Simulation summary

Q: What does r²SCAN+rVV10 give for Sn3Se3S2Te (space group Cm)?
A: The calculated minimum direct energy gap is 1.053 eV.

Q: What does hybrid DFT (HSE06) give for the sodium copper fluoride Na2CuF4 (space group P2_1/c) ((010) plane strained biaxially by +1.2%)?
A: The calculated band gap is 4.9 eV.

Task: estimate the hybrid DFT (HSE06) result for Si4CGe3 (space group P3m1).
Answer: average volume per atom 18 Å³ per atom

Task: estimate the DFT-PBEsol result for Ti3TaIn2C2 (space group P3m1).
Answer: incompressibility 152 GPa

Task: estimate the rev-vdW-DF2 result for Ti2ZrSeTe5 (space group P3m1).
Answer: average volume per atom 27 Å³ per atom

Q: What does hybrid DFT (HSE06) give for the U-Zr compound U2Zr (space group P6/mmm)?
A: The formation energy is 0.1 eV/atom.

Task: estimate the EAM (force field) result for the Fe-Co-Pd-Ni compound Fe4CoPd2Ni (space group P4/mmm).
Answer: wavenumber of the lowest-lying optical phonon at the Brillouin zone centre (negative if imaginary) 83.26 cm-1

Task: estimate the SevenNet-l3i5 (machine-learned potential) result for the La-Y-Ag compound LaY3Ag2 (space group P4/mmm) (uniaxially strained by +3.6% along [110]).
Answer: total energy per atom referenced to zero strain 5.005 meV per atom and applied uniaxial stress (σ > 0 for tension) 1.595 GPa

Q: What does DFT (LDA) give for the Ni-Ir-Ga-Al compound Ni2Ir4GaAl (space group P4/mmm) (remark: doubtful)?
A: The Hill shear modulus is 87.10 GPa, the E_Hill is 237.4 GPa, the elastic tensor component C11 is 477.2 GPa, the elastic tensor component C12 is 116.3 GPa, the elastic tensor component C13 is 270.9 GPa and the elastic tensor component C33 is 324.0 GPa.

Task: estimate the DFT (r2SCAN) result for the tantalum vanadium silicide TaVSi (space group P-62m).
Answer: average volume per atom 15 Å³ per atom

Task: estimate the HISS result for A15 Nb3Pt (space group Pm-3n).
Answer: average volume per atom 17 Å³ per atom
In experiments on it, the volume is 16.96 Å³/atom (diffraction).

Q: What does PET-OMat-S (machine-learned potential) give for CaZrTeO6 (space group P312) (remark: without LO-TO splitting)?
A: The highest Γ-point phonon frequency is 647 cm-1.